## Cd2HgSe2S (space group P3m1)
PET-OMat-S (machine-learned potential) results
formation energy per atom: -0.48 eV atom⁻¹

## WAlN2 (space group P3m1)
PBEsol results
formation energy per atom: -0.73 eV atom⁻¹

## Ba2SrZr2SnO9 (space group P3m1)
PBE results
formation energy per atom: -2.93 eV atom⁻¹

## Ag2CuAl (space group I-4m2)
PBE results
remark: doubtful: it includes the strain energy of another functional's geometry
formation energy per atom: -0.03 eV atom⁻¹

## ordered Ta0.6Nb0.4C (space group Cm)
MACE-MPA-0 (machine-learned potential) results
formation energy per atom: -0.24 eV atom⁻¹

## ScZr2C3 (space group I4/mmm)
PBE results
formation energy per atom: -0.72 eV atom⁻¹

## Mg3CdZn2S6 (space group C2)
r2SCAN results
remark: doubtful: it includes the strain energy of another functional's geometry
formation energy per atom: -1.27 eV atom⁻¹

## orthorhombic NaO4Cl
MACE-MPA-0 (machine-learned potential) results
formation energy per atom: -0.75 eV atom⁻¹
expt.: formation enthalpy = -383.3 kJ/mol (298 K)

## YTaSe5S (space group Pm)
PBE+D3(BJ) results
formation energy per atom: -0.90 eV atom⁻¹

## BiSc3SeTe5 (space group Cm), 2D slab, 1 monolayer
PBE+D3(BJ) results
formation energy per atom: -0.81 eV atom⁻¹

## ScIn3O6 (space group R3)
r2SCAN results
remark: doubtful: it includes the strain energy of another functional's geometry
formation energy per atom: -2.34 eV atom⁻¹

## Al2B2Sb3P (space group Fmm2)
MACE-MPA-0 (machine-learned potential) results
formation energy per atom: 0.11 eV atom⁻¹

## Ca2Y2CAs2 (space group P-6m2)
LDA results
remark: doubtful: it includes the strain energy of another functional's geometry
formation energy per atom: -0.64 eV atom⁻¹

## SnCSi4 (space group P1)
PET-OMAD-S (machine-learned potential) results
formation energy per atom: 0.19 eV atom⁻¹

## PdNb2S6 (space group C2/m), 2D slab, 1 monolayer
rev-vdW-DF2 results
formation energy per atom: -0.90 eV atom⁻¹

## ordered YSc2.5In0.5N4 (space group Cmmm)
PBE results
remark: doubtful: it includes the strain energy of another functional's geometry
formation energy per atom: -1.53 eV atom⁻¹

## LaSn4 (space group Cmcm)
r2SCAN results
remark: doubtful: it includes the strain energy of another functional's geometry
formation energy per atom: -0.42 eV atom⁻¹

## Si2GeSn (space group P3m1)
RPBE results
remark: doubtful: it includes the strain energy of another functional's geometry
formation energy per atom: 0.14 eV atom⁻¹

## Tl2FeGeTe4 (space group I-42m)
PBEsol results
formation energy per atom: -0.06 eV atom⁻¹

## antimony phosphate (space group P2_1/m)
MACE-MPA-0 (machine-learned potential) results
remark: doubtful: it includes the strain energy of another functional's geometry
formation energy per atom: -2.06 eV atom⁻¹

## ordered PdGe0.5Si0.5 (space group Pmn2_1)
PET-OMAD-S (machine-learned potential) results
formation energy per atom: -0.57 eV atom⁻¹

## Ta2NbB2 (space group P4/mbm)
PET-OMat-S (machine-learned potential) results
formation energy per atom: -0.65 eV atom⁻¹

## CuAl2S4 (space group R3m)
PBE+D3(BJ) results
formation energy per atom: -0.83 eV atom⁻¹

## α-germanium selenide, 2D slab, 1 monolayer
LDA results
remark: doubtful: it includes the strain energy of another functional's geometry
formation energy per atom: -0.10 eV atom⁻¹

## ordered Ga0.2Al0.8Sb (space group Imm2)
r2SCAN+D4 results
remark: doubtful: it includes the strain energy of another functional's geometry
formation energy per atom: -0.23 eV atom⁻¹

## WMo2S3Se3 (space group Cm), 2D slab, 1 monolayer
MACE-MPA-0+D3(BJ) (machine-learned potential) results
formation energy per atom: -0.72 eV atom⁻¹

## vanadium(III) fluoride (space group R-3c)
LDA results
remark: doubtful: it includes the strain energy of another functional's geometry
formation energy per atom: -3.01 eV atom⁻¹
expt.: formation enthalpy = -1263 kJ/mol (quoted experimental enthalpy)

## ordered Sc0.6In0.4N (space group C2/m)
SevenNet-0 (machine-learned potential) results
formation energy per atom: -1.08 eV atom⁻¹

## rutile-type calcium bromide
r2SCAN results
formation energy per atom: -2.42 eV atom⁻¹
expt.: CaBr2 (Pnnm): formation enthalpy = -683.2 kJ/mol, or -2.36 eV/atom (single crystal, 298.15 K, solution calorimetry)

## NaSr2LaTi4O12 (space group P-42m)
PBE results
formation energy per atom: -3.10 eV atom⁻¹

## InGaAl2O6 (space group Cm)
PBE results
remark: doubtful: it includes the strain energy of another functional's geometry
formation energy per atom: -2.19 eV atom⁻¹

## Ba2HfZrO6 (space group P4/mmm)
PBE results
remark: doubtful: it includes the strain energy of another functional's geometry
formation energy per atom: -3.29 eV atom⁻¹